Computed values

2H-CuAlO$_2$ | PBEsol | lowest optical phonon at the zone centre (negative if imaginary): 72.39 cm⁻¹ | mean electronic relative permittivity: 5.652 | long-wavelength refractive index (mean over directions): 2.377 | birefringence (extraordinary less ordinary index): -0.348; vs experimental value: CuAlO2 (R-3m): electronic permittivity = 5.1 (single crystal, in the basal plane, fit to refractive-index dispersion from interference fringes)
Sc2Al2As3N [I4/mmm] | PBEsol | lowest optical phonon at the zone centre (negative if imaginary): -124.9 cm⁻¹
trigonal B$_2$NP [P3m1, trigonal], biaxially strained by -1% in the (11-20) plane | LDA | lowest optical phonon at the zone centre (negative if imaginary): 272.9 cm⁻¹
trigonal ordered Hg$_{0.25}$Zn$_{0.75}$S$_{0.75}$Se$_{0.25}$ [P3m1, trigonal] | r²SCAN | lowest optical phonon at the zone centre (negative if imaginary): 28.98 cm⁻¹
BaCaTi2O6 [P4mm] | MACE-MPA-0 (machine-learned potential) | lowest optical phonon at the zone centre (negative if imaginary): 25.60 cm⁻¹
tetragonal Nb$_2$CN [P4/mmm, tetragonal] | PBE | lowest optical phonon at the zone centre (negative if imaginary): 154.2 cm⁻¹
cubic NaAgO [F-43m, cubic] | PBE | lowest optical phonon at the zone centre (negative if imaginary): 93.60 cm⁻¹
half-Heusler LuNiSb [F-43m, cubic] | PBE | lowest optical phonon at the zone centre (negative if imaginary): 153.0 cm⁻¹